Computed values

compound, symmetry, system, experiment, functional, remark, result
CdHg2SeTe2, P3m1, -, -, Stillinger-Weber (force field), -, softest optical mode frequency at q = 0 (negative if unstable) 34.36 cm⁻¹
Ta2InLuO8, "P2, No. 3", -, -, PBEsol, doubtful, directionally averaged hole effective mass (harmonic mean) 1.549 m_e
AlScInN3, C2/m, C2 order with 57% unlike pairs, -, PBEsol, -, effective mass of electrons 0.25 m_e
Au2Th, "P6/mmm, No. 191", at 1.5 GPa, -, r2SCAN+SOC, -, density of states within about 0.2 eV of the Fermi energy 0.528 states/eV per atom; average Fermi velocity 5.013 10⁵ m/s
fluorite CdF2, Fm-3m, at 4 GPa, CdF2 (Fm-3m) at ambient pressure: smallest direct gap = 8.7 eV, HSE06@PBE, -, calculated Eg (direct) 5.692 eV
GeSnSTe, P4/mmm, -, -, PBE, -, volume 27.0 Å^3/atom
ordered Mg0.25Cd0.75S0.75Se0.25, "R3m, No. 160", on the lattice of MgZn3S3Se, -, PBE, -, average distance from each atom to its closest neighbor 2.396 Å; average nearest-neighbor distance at the 4-coordinate Cd site 2.451 Å
Zr3Si5C8, "P-4, No. 81", +1% biaxial strain in the (100) plane, -, MS2, -, volume 12.5 Å^3/atom
InSbSTe2, -, "two-dimensional structure, on the lattice of BiSbSTe2", -, PBE, doubtful, VBM depth below vacuum 4.86 eV
Co3Fe5, "C2/m, No. 12", +2.4% biaxial strain in the (001) plane, -, PBEsol, -, a-axis length 4.973 Å; lattice parameter b 8.100 Å; lattice constant c 4.541 Å; D_calc 8.389 g/cm3; average distance from each atom to its closest neighbor 2.405 Å; minimum distance from Fe to its nearest neighbors 2.403 Å
TaW6, I4/mmm, -, -, GFN1-xTB (tight binding), -, volume 16.8 Å^3/atom
ordered GaP0.25As0.75, "R3m, No. 160", -1.5% uniaxial strain along [0001], -, PET-OMAD-S (machine-learned potential), -, volume 21.8 Å^3/atom
WVGeSi3, Cm, -, -, r²SCAN, -, average nearest-neighbor distance at the 10-coordinate V site 2.604 Å
ordered Ga0.25Al0.75P0.5As0.5, "Pm, No. 6", +0.8% uniaxial strain along [001], -, PET-OMAD-S (machine-learned potential), -, volume 21.7 Å^3/atom
Ga3P2As, "P3m1, No. 156", +2.25% uniaxial strain along [0001], -, LDA, -, E_strained − E_unstrained 5.010 meV per atom; uniaxial stress σ (positive in tension) 3.493 GPa
Ag2HgI4, I-4, +2.4% biaxial strain in the (001) plane, "Ag2HgI4 (I-4): band gap = 2.45 eV (nanostructure, diffuse reflectance)", PBE+D3(BJ), -, calculated band-gap energy 1.22 eV
Sr2TiSnO6, I4/m, +2% uniaxial strain along [001], -, rigid-ion Morse (force field), -, volume 12.8 Å^3/atom
Hf2TiVN4, P4mm, -3.6% uniaxial strain along [100], -, PET-OMat-S (machine-learned potential), -, E_strained − E_unstrained 15.72 meV per atom; uniaxial stress σ (positive in tension) -13.10 GPa
ordered AlP0.5As0.5, "P-4m2, No. 115", +1.5% shear strain between [100] and [001], -, PBE, without LO-TO splitting, highest phonon wavenumber at q = 0 (without LO–TO splitting) 404 cm⁻¹
ordered BiAsSe0.5TeS1.5, -, "two-dimensional structure, on the lattice of Bi2Sb2SeTe2S3", -, PBE0@PBE, doubtful, electron affinity 4.80 eV
Fe4LaSi2, "Pnnm, No. 58", -, -, PBE, -, a-axis length 6.717 Å; lattice parameter b 15.54 Å; lattice constant c 4.048 Å
IrFeCeP2, "I-4m2, No. 119", on the lattice of CeFeCoP2, -, LDA, -, calculated band-gap energy 0.00 eV
SnPbSe2, "R-3m, No. 166", +3.6% uniaxial strain along [11-20], -, PBE, -, volume 29.2 Å^3/atom
Ga8CoY2, "P4/mmm, No. 123", -1% uniaxial strain along [001], -, MACE-MPA-0 (machine-learned potential), -, E_strained − E_unstrained 0.627 meV per atom; uniaxial stress σ (positive in tension) -1.106 GPa